Simulation summary

cubic CsO4Cl [F-43m], +0.5% uniaxial strain along [110] by LDA => strain energy 0.033 meV per atom, stress along the uniaxial loading direction (positive for tension) 0.119 GPa
CdMnCl4, sheet, +2% uniaxial strain in its plane, at right angles to a shortest lattice vector by PBEsol => electron affinity 4.4 eV
zinc blende indium phosphide, +3% biaxial strain in the (001) plane by PBEsol0 => calculated lowest direct bandgap 1.562 eV; vs measured: unstrained InP (cubic (-43m), F-43m): band gap 1.35 eV
Na2CaOF2 [P4/mmm], +1% biaxial strain in the (001) plane by HSE06@PBE => calculated band gap 3.8 eV
InScO3 [P2/m] by PBE => mean In-site bond distance (CN = 7) 2.318 angstrom
La3TiAl2O9 [Cmmm], +1.6% biaxial strain in the (001) plane by LAK => average DOS within approximately ±0.4 eV of the Fermi level 0.186 states/eV per atom, spin polarization near EF 72.48 %, maximum spin magnetic moment on a single atom 0.717 Bohr magnetons
ordered Ta1.5Nb0.5O5 [Pm], +1.5% uniaxial strain along [001], other dimensions held by HSE06@PBE => calculated band gap 3.8 eV
MnFe2Co2 [Fmmm], -2% biaxial strain in the (001) plane by MEAM (force field) => atomic volume 11 A^3/atom
CaSrTi2O6 [P4/mmm], on the lattice of CaSrHf2O6 by PBE => calculated band gap 1.6 eV
tantalum tetratelluride [P4/mcc] by LAK => calculated band gap 0.0 eV; vs measured: band gap 0 eV (metallic, no gap)
titanium nitride [P6_3/mmc] by LDA => calculated band gap 0.0 eV; vs measured: TiN (phase not stated): band gap 0 eV (metallic, no gap)
HfZrTiN3 [P3m1], -1% uniaxial strain along [0001] by LAK => average DOS within approximately ±0.2 eV of the Fermi level 0.340 states/eV per atom
Li3Cu5 [P3m1] by PET-OMat-S (machine-learned potential) => atomic volume 13 A^3/atom
potassium hexachlorostannate [Fm-3m], at 1 GPa by AM05 => atomic volume 27 A^3/atom; vs measured: K2SnCl6 (Fm-3m) at ambient pressure: volume 27.45 Å³/atom (diffraction)
Mn6InGaN2 [P4/mmm], -1.5% biaxial strain in the (001) plane by PBEsol => atomic volume 11 A^3/atom
W2S3Te [Imm2] by rev-vdW-DF2 => direction-averaged hole mass mh (harmonic mean) 1.327 m₀
Hg2P3Cl [C2/c], -0.8% uniaxial strain along [100] by PBEsol => strain energy 0.192 meV per atom, stress along the uniaxial loading direction (positive for tension) -0.362 GPa
Sn2Ge2S7Se [P3m1] by PET-OMAD-S+D3(BJ) (machine-learned potential) => atomic volume 20 A^3/atom
AgGaSeTe [Cm], -0.8% uniaxial strain along [001] by PET-MAD-S 1.6 (machine-learned potential) => atomic volume 23 A^3/atom
Ca4ZnO5 [I4/mmm], -0.8% uniaxial strain along [001] by rigid-ion Morse (force field) => strain energy 0.695 meV per atom, stress along the uniaxial loading direction (positive for tension) -2.172 GPa
PtNiGe [Amm2] by r²SCAN => atomic volume 14 A^3/atom
Cd3Zn3SSe5 [P3m1] by Stillinger-Weber (force field) => VRH shear modulus G 32.42 GPa, E_VRH 82.97 GPa, elastic constant C11 114.7 GPa, elastic constant C12 43.09 GPa, elastic constant C13 36.19 GPa, elastic constant C33 105.5 GPa
AuTe2I [Pmma], +3% biaxial strain in the (010) plane by PBE+D3 => atomic volume 33 A^3/atom; vs measured: unstrained AuTe2I (Pmma): volume 30.24 Å³/atom (diffraction)
V3Ni2Si [Fd-3m] by PBE => net magnetization 0.0 μB/atom
AlGaCO [R3m], at 20 GPa by PBEsol => atomic volume 11 A^3/atom
MgCo2O3 [P3m1] by LDA+U (remark: not the ground state) => effective mass of electrons 0.24 m₀
Cs2Zn3N2O [P6/mmm] by PBE+D3(BJ) => enthalpy of formation 0.1 eV atom⁻¹
RbInS2 [P63/mmc] by PBEsol => crystal density 4.432 g cm⁻³, average nearest-neighbour interatomic distance 2.807 angstrom, lattice constant a 3.902 angstrom, cell parameter along the c axis 15.03 angstrom, mean Rb-site bond distance (CN = 6) 3.252 angstrom
InTe [R3m], on the lattice of InSe by optB88-vdW => VRH shear modulus G 18.48 GPa, E_VRH 50.24 GPa, elastic constant C11 83.71 GPa, elastic constant C12 45.10 GPa, elastic constant C13 44.96 GPa, elastic constant C33 101.9 GPa
LaYAl2O6 [R32], -1.5% biaxial strain in the (0001) plane by LDA => effective mass of electrons 1.18 m₀
Ge2ZrTiO6 [P4mm] by LDA (remark: without LO-TO splitting) => highest Γ-point phonon frequency 899 1/cm
Pb3Ti2SiO9 [P4/mmm], at 10 GPa by PBEsol => atomic volume 11 A^3/atom